Simulation summary

Measurements on SiO2 (amorphous) find an electron affinity of 0.9 eV (298 K).
Task: estimate the PBE+D3(BJ) result for the (0001) surface of alpha-quartz SiO2 (space group P3221) (7.4 Å film).
Answer: CBM depth below vacuum 5.02 eV

Task: estimate the r2SCAN result for a (101) slab of defect stannite ZnIn₂Se₄ (15.3 Å film).
Answer: CBM depth below vacuum 4.74 eV

Task: estimate the r2SCAN result for a (010) slab of orthorhombic GaAl₂P₃ (space group Imm2, no. 44) (5.8 Å film).
Answer: CBM depth below vacuum 4.97 eV

Task: estimate the rSCAN result for the (111) surface of C (space group Fd-3m) (4.1 Å film, hydrogen-capped).
Answer: CBM depth below vacuum 0.88 eV

Task: estimate the PBEsol result for the (110) surface of ZrSnS4 (space group Imma) (5.1 Å film).
Answer: CBM depth below vacuum 4.91 eV

Task: estimate the BLYP result for a (112̄0) slab of rhombohedral Pb₂SeTe (space group R3̄m, no. 166) (8.8 Å film).
Answer: CBM depth below vacuum 3.35 eV

Task: estimate the HSE06@PBE result for the V_S⁰ defect (next to 3 Cd and 1 In) in a sheet of CdInAlS₄ (28-atom cell) (remark: doubtful).
Answer: CBM depth below vacuum 3.66 eV

Q: What does AM05 give for a (010) slab of orthorhombic InGaAsP (space group Pmc2₁, no. 26) (7.2 Å film)?
A: The CBM depth below vacuum is 3.65 eV.

Q: What does PBE give for a freestanding sheet of NiPS₃ (remark: not the ground state)?
A: The CBM depth below vacuum is 5.24 eV.

Q: What does vdW-DF-cx give for a freestanding sheet of trigonal WSSe (space group P3m1, no. 156) (3 layers) (remark: doubtful)?
A: The CBM depth below vacuum is 5.12 eV.

Experimentally, BN (cubic, F-43m) has an electron affinity of -0.3 eV.
Task: estimate the r²SCAN+rVV10 result for a freestanding sheet of r-BN (space group R3m, no. 160) (1 layer).
Answer: CBM depth below vacuum 0.87 eV

Task: estimate the PBEsol result for a (112̄0) slab of trigonal PbSi₃C₄ (space group P3m1, no. 156) (8.1 Å film).
Answer: CBM depth below vacuum 4.08 eV

Q: What does PBEsol give for a (112̄0) slab of trigonal Ge₅Sn (space group P3m1, no. 156) (4.1 Å film, hydrogen-capped)?
A: The CBM depth below vacuum is 3.23 eV.

Q: What does PBE give for a (112̄0) slab of rhombohedral InBP₂ (space group R3m, no. 160) (7.3 Å film)?
A: The CBM depth below vacuum is 4.32 eV.

As measured, GeS (Pnma) has an electron affinity of 4.11 eV (photoemission ionisation energy minus band gap).
Task: estimate the RPBE result for a (112̄0) slab of rhombohedral GeS (space group R3m, no. 160) (15.0 Å film).
Answer: CBM depth below vacuum 3.87 eV

In the lab, AlAs (F-43m) shows an electron affinity of 3.5 eV (300 K).
Task: estimate the HSE06@PBE result for a (112̄0) slab of wurtzite AlAs (space group P6₃mc, no. 186) (10.0 Å film).
Answer: CBM depth below vacuum 3.65 eV